r2SCAN+D3(BJ) predicts that As2Se3 (space group P-3m1) (+0.8% biaxial strain in the (0001) plane) (remark: without LO-TO splitting) has an ω_max(Γ) of 255 1/cm.

As measured, unstrained BiVO4 (I41/amd) has a highest zone-centre phonon of 858 cm⁻¹ (Raman). GGA-PBEsol gives tetragonal zircon BiVO4 (space group I41/amd) (+4.5% uniaxial strain along [001]) (remark: without LO-TO splitting) an ω_max(Γ) of 851 1/cm.

PET-OMat-S (machine-learned potential) gives orthorhombic ZnCdSe₂ (space group Pmc2₁, No. 26) (remark: without LO-TO splitting) an ω_max(Γ) of 201 1/cm.

In the lab, unstrained BN (hexagonal, AA' stacking, P63/mmc) shows a highest zone-centre phonon of 1366 cm⁻¹ (Raman spectroscopy). DFT-LDA predicts that hexagonal boron nitride (space group P6̄m2, No. 187) (-4.5% uniaxial strain parallel to [11̄00]) (remark: without LO-TO splitting) has an ω_max(Γ) of 1517 1/cm.

rVV10 gives BeMgGe2As4 (space group I-42m) (remark: without LO-TO splitting) an ω_max(Γ) of 484 1/cm.

GGA-PBEsol predicts that tetragonal La₂AuAl₇ (space group P4mm, No. 99) (remark: without LO-TO splitting) has an ω_max(Γ) of 397 1/cm.

DFT-LDA gives cubic Hf₃TaO (space group Pm3̄m, No. 221) (+4.5% uniaxial strain parallel to [110]) (remark: without LO-TO splitting) an ω_max(Γ) of 591 1/cm.

MACE-MPA-0 (machine-learned potential) gives NaDyS2 (space group R-3m) (-2% biaxial strain in the (11-20) plane) (remark: without LO-TO splitting) an ω_max(Γ) of 269 1/cm.

GGA-PBEsol predicts that tetragonal LaLuV₂O₈ (space group I4̄m2, No. 119) (using the LuInV₂O₈ cell parameters) (remark: without LO-TO splitting) has an ω_max(Γ) of 986 1/cm.

Experiment gives Cu3SbS4 (I-42m) a highest zone-centre phonon of 340 cm⁻¹ (nanostructure, micro-Raman). PET-OMAD-S (machine-learned potential) predicts that cubic Cu₃SbS₄ (space group P4̄3m, No. 215) (remark: without LO-TO splitting) has an ω_max(Γ) of 299 1/cm.

GGA-PBEsol gives orthorhombic ZrMoSi₄C₆ (space group Pmm2, No. 25) (remark: without LO-TO splitting) an ω_max(Γ) of 845 1/cm.

PET-MAD-S 1.6 (machine-learned potential) predicts that orthorhombic TiTaAgAl (space group Pmmm, No. 47) (remark: without LO-TO splitting) has an ω_max(Γ) of 319 1/cm.

HSE06+D3 predicts that rhombohedral Sc₂CF₂ (space group R3̄m, No. 166) (biaxially strained by +1.5% in the (0001) plane) (remark: without LO-TO splitting) has an ω_max(Γ) of 677 1/cm.

PET-OMAD-S (machine-learned potential) gives rhombohedral Y₂CS (space group R3m, No. 160) (remark: without LO-TO splitting) an ω_max(Γ) of 480 1/cm.

r²SCAN gives AuTaO3 (space group R-3c) (remark: without LO-TO splitting) an ω_max(Γ) of 881 1/cm.

Experiment gives GeSb2Te4 (alloy, R-3m) a highest zone-centre phonon of 172.5 cm⁻¹ (film, Raman scattering at 633 nm). r2SCAN+rVV10 gives rhombohedral GST-124 (space group R3m, No. 160) (+3% uniaxial strain parallel to [112̄0]) (remark: without LO-TO splitting) an ω_max(Γ) of 181 1/cm.

PET-OMAD-S+D3(BJ) (machine-learned potential) gives monoclinic In₃GaP₃As (space group Pm, No. 6) (biaxially strained by -1.5% in the (001) plane) (remark: without LO-TO splitting) an ω_max(Γ) of 363 1/cm.

GGA-PBEsol gives GaAlNAs (space group R3m) (on the lattice of GaAlNP) (remark: without LO-TO splitting) an ω_max(Γ) of 705 1/cm.

r²SCAN predicts that monoclinic Ga₂S₂Te (space group Cc, No. 9) (-1.5% uniaxial strain parallel to [100]) (remark: without LO-TO splitting) has an ω_max(Γ) of 389 1/cm.

GGA-PBEsol predicts that Ga3P2As (space group I-4m2) (-2% biaxial strain in the (001) plane) (remark: without LO-TO splitting) has an ω_max(Γ) of 375 1/cm.

PET-OMat-S (machine-learned potential) gives hexagonal Mg₃RhAl₃Si₂ (space group P6̄2m, No. 189) (remark: without LO-TO splitting) an ω_max(Γ) of 329 1/cm.

rev-vdW-DF2 gives tetragonal SnGeP₂ (space group I4̄2d, No. 122) (remark: without LO-TO splitting) an ω_max(Γ) of 336 1/cm.

HSE gives orthorhombic Ni₂TaAl₃ (space group Cmmm, No. 65) (remark: without LO-TO splitting) an ω_max(Γ) of 405 1/cm.

PBEsol+D3(BJ) gives CsRbZnTe (space group F-43m) (remark: without LO-TO splitting) an ω_max(Γ) of 95 1/cm.

PET-OMat-S (machine-learned potential) predicts that rhombohedral LaPtNiGa (space group R3m, No. 160) (remark: without LO-TO splitting) has an ω_max(Γ) of 214 1/cm.

GGA-PBEsol gives tetragonal CuGa₃As₂Te₂ (space group P4̄m2, No. 115) (remark: without LO-TO splitting) an ω_max(Γ) of 253 1/cm.

Experiment gives AgInSe2 (I-42d) a highest zone-centre phonon of 219 cm⁻¹ (single crystal, polarised far-infrared reflectivity at room temperature). GGA-PBEsol predicts that CuAu-ordered silver indium diselenide (remark: without LO-TO splitting) has an ω_max(Γ) of 204 1/cm.

HSE gives D019 Ni₃Sn (biaxially strained by -0.8% in the (0001) plane) (remark: without LO-TO splitting) an ω_max(Γ) of 268 1/cm.

Experiment gives MgAl2O4 (Fd-3m) a highest zone-centre phonon of 768 cm⁻¹ (cubic spinel, single crystal, confocal Raman). r²SCAN predicts that magnesium aluminum oxide spinel (space group Fd3̄m, No. 227) (remark: without LO-TO splitting) has an ω_max(Γ) of 770 1/cm.

rVV10 predicts that trigonal Ti₂Mo₂S₅Te₃ (space group P3m1, No. 156) (+2.25% uniaxial strain parallel to [11̄00]) (remark: without LO-TO splitting) has an ω_max(Γ) of 401 1/cm.

SevenNet-l3i5 (machine-learned potential) gives rhombohedral CaRhCl₆ (space group R3̄m, No. 166) (remark: doubtful: it relaxed to a cell whose proportions differ from the given one's by over 8%; without LO-TO splitting) an ω_max(Γ) of 306 1/cm.

vdW-DF3-opt1 predicts that hexagonal CsNaTe (space group P6̄m2, No. 187) (remark: without LO-TO splitting) has an ω_max(Γ) of 190 1/cm.